Computed values

perovskite NO₂SrTa in I4/mcm; MACE-MPA-0 (machine-learned potential); volume: 13.4 Å³/atom
HfO₈W₃ in P1; GGA-PBEsol; volume: 10.4 Å³/atom
ordered ZnS₀.₆Se₀.₄ in R3m; PET-MAD-S 1.6 (machine-learned potential); volume: 20.8 Å³/atom
W2Se3Te in C2/m; MACE-MPA-0+D3(BJ) (machine-learned potential); volume: 21.8 Å³/atom
Sr2Pb2BiAs2Cl3 in Cm; DFT-LDA; volume: 28.2 Å³/atom
ordered AlAs₀.₇₅Sb₀.₂₅ in Pmm2; DFT-LDA; volume: 23.8 Å³/atom
Ba4Zr2SnPbO12 in I4/mmm; GGA-PBEsol; volume: 14.7 Å³/atom
rutile GeO2 in P42/mnm; DFT-LDA; volume: 9.1 Å³/atom; vs measured: volume = 9.26 Å³/atom (diffraction)